DFT results

formula & symmetry & case & functional & remark & magnetization M [μB/atom] & experiment \\
\hline
Fe2IrRh3Pt3 & Cm & +0.5% biaxial strain in the (010) plane & DFT-PBEsol & not the ground state & 0.71 & - \\
Hf₂ZrVO₈ & Pmm2 & - & DFT-PBEsol & - & 0.08 & - \\
Np3Tl & Pm-3m & - & PBEsol+SOC & - & 2.58 & - \\
Ba₄TiRu₃O₁₂ & R3̄m & under 7.5 GPa & MS1 & - & 0.20 & - \\
HfNi₈ & I4/mmm & - & DFT-HSE06 & - & 0.48 & - \\
MnAgIn₂Te₄ & I4̄2m & - & HSEsol & - & 0.51 & - \\
CoNi4Ag3 & P4mm & +3% biaxial strain in the (100) plane, other dimensions held & DFT-r2SCAN & - & 0.55 & - \\
Fe₃Sn₄ & C2/m & under 3 GPa & DFT-PBEsol & - & 0.00 & - \\
plutonium(III) oxysulfide & P3̄m1 & ε = +2.4% along [0001], all other strain components zero & DFT-HSE06 & - & 2.00 & - \\
manganese disulfide & R3̄m & - & TM & - & 1.00 & - \\
LaMnTiSn₂ & I4̄m2 & - & DFT-PBEsol & doubtful & 0.38 & - \\
MnAs₂Se₂ & P3̄m1 & - & DFT (LDA) & - & 0.42 & - \\
UFeS₃ & Cmcm & - & DFT-r2SCAN & doubtful: it relaxed to a cell whose proportions differ from the given one's by over 8% & 1.20 & - \\
Co₇Ni & P6̄m2 & lattice parameters set to Co₇Pd values & BEEF-vdW & - & 1.52 & - \\
WFe6Ir & P4/mmm & - & DFT-r2SCAN & - & 1.93 & - \\
Mn₂Ga₅ & P4/mbm & under 12 GPa & revTPSS & - & 0.55 & Mn2Ga5 (P4/mbm) at ambient pressure: saturation moment per atom 0.3871 μB (magnetisation measurement) \\
kagome iron germanide & - & ε_[112̄0] = +0.8%, uniaxial & AM05 & - & 0.63 & unstrained FeGe (cubic B20, P213): saturation moment per atom 0.5 μB \\
BaRhSO₆ & P312 & under +0.75% shear between [0001] and [112̄0] & AM05 & - & 0.00 & - \\
B2 NiMn & Pm-3m & +0.5% biaxial strain in the (001) plane & DFT (LDA) & - & 2.09 & - \\
Mn₂CoGe & F4̄3m & under 12 GPa & DFT-r2SCAN & doubtful & 0.75 & Mn2CoGe (F-43m) at ambient pressure: saturation moment per atom 0.7475 μB (polycrystal, 5 K, SQUID) \\
Co₃NiAl₂ & Cm & - & optB88-vdW & - & 0.44 & - \\
Co3PtAl2 & Cm & - & AM05 & - & 0.37 & - \\
Fe5Ni6Ge & C2/m & - & r²SCAN+rVV10 & - & 1.51 & - \\
Ni₄In & Imma & - & DFT (LDA) & - & 0.14 & - \\